Calculations on Ga5NP2As2 (space group R3m, rhombohedral) with DFT-r2SCAN yield a ΔHf of -0.33 eV atom⁻¹.
With SCAN, we obtain for FePt6Ag (space group P4/mmm, tetragonal) (remark: doubtful: it includes the strain energy of another functional's geometry) a ΔHf of -0.21 eV atom⁻¹.
With rev-vdW-DF2, we obtain for MoReSe4 (space group P-6m2, hexagonal) a ΔHf of -0.38 eV atom⁻¹.
With vdW-DF3-opt2, we obtain for barium diazide (space group P21/m, monoclinic) a ΔHf of -0.30 eV atom⁻¹. As measured, it has a formation enthalpy of -22.26 kJ/mol (thermochemical measurement).
With DFT (LDA), we obtain for Y3ZrO (space group Pm-3m) a ΔHf of -1.31 eV atom⁻¹.
With r2SCAN+D4, we obtain for BaTeBr (space group Immm, orthorhombic) (remark: doubtful: it includes the strain energy of another functional's geometry) a ΔHf of -2.07 eV atom⁻¹.
Calculations on SnFeH (space group Pmma, orthorhombic) with DFT-r2SCAN (remark: doubtful) yield a ΔHf of 0.46 eV atom⁻¹.
With MACE-MPA-0 (machine-learned potential), we obtain for CdHfSiO5 (space group C2/c, monoclinic) a ΔHf of -2.82 eV atom⁻¹.
With rVV10, we obtain for SrBi4O6Br2 (space group I4/mmm, tetragonal) a ΔHf of -1.61 eV atom⁻¹.
Calculations on MgHg2SSe2 (space group P3m1, trigonal) with DFT-HSE06 (remark: doubtful: it includes the strain energy of another functional's geometry) yield a ΔHf of -0.48 eV atom⁻¹.
With DFT-r2SCAN, we obtain for Sc3AlSe3S3 (space group R3, rhombohedral) a ΔHf of -1.76 eV atom⁻¹.
With SevenNet-l3i5 (machine-learned potential), we obtain for copper(II) hexafluorozirconate (space group P21/c, monoclinic) a ΔHf of -2.76 eV atom⁻¹.
Calculations on C28H10F8Te4 (space group P21/c, monoclinic) with MS-B86bl (remark: doubtful: it includes the strain energy of another functional's geometry) yield a ΔHf of -0.12 eV atom⁻¹.
Calculations on MnInF6 (space group R-3m, rhombohedral) with optB88-vdW (remark: doubtful: it includes the strain energy of another functional's geometry) yield a ΔHf of -2.33 eV atom⁻¹.
With PET-MAD-S 1.6 (machine-learned potential), we obtain for Ba2CdSe2F2 (space group P-4m2, tetragonal) a ΔHf of -2.73 eV atom⁻¹.
Calculations on Ti2NbSn (space group P42/mmc, tetragonal) with DFT-r2SCAN yield a ΔHf of -0.29 eV atom⁻¹.
Calculations on Ti2InN (space group R3m, rhombohedral) with DFT-PBEsol yield a ΔHf of -1.21 eV atom⁻¹.
With DFT-r2SCAN, we obtain for Cd3HgSSe3 (space group Pm) a ΔHf of -0.62 eV atom⁻¹.
Calculations on TiPtCo2 (space group P21/m, monoclinic) with PET-OMat-S (machine-learned potential) yield a ΔHf of -0.46 eV atom⁻¹.
With rev-vdW-DF2, we obtain for ReSTe (space group Cm, monoclinic) (remark: doubtful: it includes the strain energy of another functional's geometry) a ΔHf of -0.18 eV atom⁻¹.
With WC, we obtain for Sn3S2Se (space group C2/c) a ΔHf of -0.46 eV atom⁻¹.
Calculations on Co2NiMoO6 (space group R3, rhombohedral) with optB88-vdW yield a ΔHf of -1.48 eV atom⁻¹.
Calculations on RbMg4P3 (space group R-3m, rhombohedral) with DFT-PBEsol yield a ΔHf of -0.63 eV atom⁻¹.
With SevenNet-0 (machine-learned potential), we obtain for VCo2Si3 (space group R3m, rhombohedral) a ΔHf of -0.45 eV atom⁻¹.
With DFT-PBEsol, we obtain for Fe2NiZnN (space group P4/mmm, tetragonal) a ΔHf of -0.22 eV atom⁻¹.
With DFT-HSE06, we obtain for Sr3Ag2Zn2As4 (space group P-3m1) (remark: doubtful: it includes the strain energy of another functional's geometry) a ΔHf of -0.83 eV atom⁻¹.
Calculations on Sr2Pt3LiBi4 (space group P-4m2, tetragonal) with DFT (LDA) (remark: doubtful: it includes the strain energy of another functional's geometry) yield a ΔHf of -0.61 eV atom⁻¹.
Calculations on Hf2ZrSiS8 (space group P-42m, tetragonal) with vdW-DF-cx (remark: doubtful: it includes the strain energy of another functional's geometry) yield a ΔHf of -1.38 eV atom⁻¹.
With DFT-r2SCAN, we obtain for Ca3SiO (space group Imma, orthorhombic) a ΔHf of -1.64 eV atom⁻¹.
Calculations on HfZrSe4 (space group P2/m) with RPA@r2SCAN yield a ΔHf of -1.49 eV atom⁻¹.
Calculations on W6Os7 (space group R-3m) with DFT-PBEsol yield a ΔHf of 0.21 eV atom⁻¹.
With DFT-HSE06, we obtain for Ti4NO (space group I41md, tetragonal) (remark: doubtful: it includes the strain energy of another functional's geometry) a ΔHf of -1.64 eV atom⁻¹.